DFT results

At the PBEsol level, the (010) surface of BaAuSbSe3 (P21/m) (4.1 Å film) shows an E_vac − E_CBM of 4.5 eV. At the r2SCAN level, Zr6FeAl2 (P-62m) shows an a of 7.942 Å and a lattice parameter c of 3.319 Å. Experiment gives it a = 7.921, c = 3.36 Å (diffraction). According to r2SCAN, Li on the Cu site (Li(Cu)) in åkermanite-type Sr2CuSi2O7 (1 out of 4) has an a of 8.035 Å, a lattice parameter c of 5.109 Å, a mean dopant–neighbour distance over the 4 closest atoms of 1.963 Å and a volume change per atom of -1.017 %. According to r2SCAN+rVV10+SOC, Sn on the As site (Sn(As)) (5-fold site) in LaIrPdAs2 (P4/nmm) (1 out of 16) (remark: doubtful: it includes the strain energy of another functional's geometry) has a ΔE_sub of 0.5 eV. At the r2SCAN level, Au5Ag6Cu (Immm) shows an a of 4.013 Å, a b-axis lattice constant of 8.328 Å, a lattice parameter c of 12.16 Å, a volumetric mass density of 13.86 g/cm3, a ⟨dNN⟩ of 2.828 Å and a minimum interatomic distance of 2.776 Å. According to r2SCAN+D4, a neutral As antisite on the P site (As(P)) (site 4 of 7) in ordered GaP0.875As0.125 (P1) (32-atom supercell, referenced to the pure elements) (remark: doubtful: it includes the strain energy of another functional's geometry) has an energy of formation of 0.2 eV. At the PBEsol level, the (010) IrNi5 surface (Cm) (3.8 Å thick) shows a density of states within about 0.2 eV of the Fermi energy of 1.703 states/eV per atom, a spin polarisation near the Fermi level of -53.48 % and a largest atomic spin magnetic moment of 0.855 μB. According to PBEsol+DMFT, Fe on the Ir site (Fe(Ir)) in IrPt2 (P-3m1) (1 out of 9) has a maximum long-time d-shell magnetic moment in the paramagnetic phase of 2.748 μB and a largest instantaneous d-electron local moment of 2.947 μB. According to HISS, Hf2TiSnS8 (C2/m) has a calculated Eg^dir of 1.785 eV and a directional harmonic mean hole mass ⟨1/mh*⟩⁻¹ of 0.830 mₑ. According to HSE12s, a neutral Ta vacancy in CaTaGe (P4/nmm) (24-atom cell) has a density of states within about 0.4 eV of the Fermi energy of 0.542 states/eV per atom. According to PBEsol, Li substituting for Nb in NbO (Pm-3m) (8.33% Li) has a density of states within about 0.4 eV of the Fermi energy of 0.368 states/eV per atom. According to HSE06, the (11-20) SrNiGe2 surface (R-3m) (6.0 Å thick) has a vacuum work function of 3.4 eV. At the r2SCAN level, a neutral Ta interstitial in Ta2AlC (R3m) (28-atom cell) (remark: doubtful: the cell, or its vacuum, may be too small for this result) shows a greatest distance moved by any host atom of 1.684 Å. According to r2SCAN+D3(BJ), Mg4Se2I3Br (Cm) has an incompressibility of 25 GPa. At the HSE06 level, CeU3B3C5 (Pmm2) shows a calculated energy band gap of 0.0 eV. At the PBEsol level, a neutral In vacancy (11-fold site) in Zr2In9 (P-3) (33-atom cell) shows a density of states within about 0.4 eV of the Fermi energy of 0.413 states/eV per atom. At the HSE12 level, Ge3Si4C3 (Cm) shows a calculated energy band gap of 0.0 eV. At the HSE06 level, Sn2SO3 (R-3m) shows an E_form of -1.2 eV per atom. According to r2SCAN+D3(BJ)+SOC, Cs2AgAuCl2Br4 (I4/mmm) has a calculated energy band gap of 1.0 eV. According to LDA, a neutral In-site vacancy (V(In)) (4-fold site) in CuIn4MnSe8 (R3m) (28-atom simulation cell) has a density of states within about 0.4 eV of the Fermi energy of 0.484 states/eV per atom, a spin polarisation near the Fermi level of 12.02 %, a total magnetization of the cell of 6.031 μB and a largest atomic spin magnetic moment of 3.276 μB. At the HSE06 level, Ti on the Sc site (Ti(Sc)) (site 3 of 5) in Sc5InGaN7 (R3m) (6.67% Ti-doped) shows a calculated largest spacing between adjacent energy levels near the Fermi level of 1.099 eV and a calculated gap between the highest occupied and lowest unoccupied levels of 0.000 eV. At the r2SCAN+D3(BJ) level, a neutral H interstitial in W3VS5Se3 (P3m1) (36-atom cell) shows a greatest distance moved by any host atom of 0.066 Å. According to HSE06, Cd on the Ga site (Cd(Ga)) (site 2 of 5) in Ga5AlAsSb5 (P3m1) (1 out of 15) has a calculated gap between the highest occupied and lowest unoccupied levels of 0.000 eV. According to optPBE-vdW, Y6VO12 (R-3) has a density of states within about 0.4 eV of the Fermi energy of 0.580 states/eV per atom and a largest atomic spin magnetic moment of 0.000 μB. According to SG4, a neutral Zr-site vacancy (V(Zr)) (15-fold site) in Zr3AuC (Cmcm) (30-atom supercell, referenced to the pure elements) (remark: doubtful: it includes the strain energy of another functional's geometry) has an energy of formation of 4.7 eV. According to PBEsol, HfGe (Cmcm) has an atomic volume of 18 Å^3/atom. At the PBEsol level, a neutral Sc antisite on the Rh site (Sc(Rh)) (next to 6 Ga, 6 Rh and 2 Sc) in ScRh4Ga3 (Pmmm) (32-atom simulation cell) shows a density of states within about 0.4 eV of the Fermi energy of 0.384 states/eV per atom. At the PBEsol level, In substituting for Al in La5GaAl2 (I4/mcm) (1 in 8) shows a density of states within about 0.4 eV of the Fermi energy of 1.072 states/eV per atom. At the LDA level, Co7Cu (R-3m) (remark: doubtful: it includes the strain energy of another functional's geometry) shows an E_form of 0.1 eV per atom. At the r2SCAN level, La8Ag6CuAu (I4/mmm) shows a density of states within about 0.4 eV of the Fermi energy of 0.938 states/eV per atom and a ΔE_mix vs. P4/mmm La4Ag3Cu and P4/mmm La4Ag3Au of 0.631 meV atom⁻¹. According to HSE06, Y2ScZn (P4mm) has a density of states within about 0.2 eV of the Fermi energy of 0.789 states/eV per atom and a ⟨vF⟩ of 2.589 10⁵ m/s. According to WC, the (010) ordered La2Br2.5Cl0.5 surface (C2/m) (8.0 Å thick) has a density of states within about 0.2 eV of the Fermi energy of 0.874 states/eV per atom.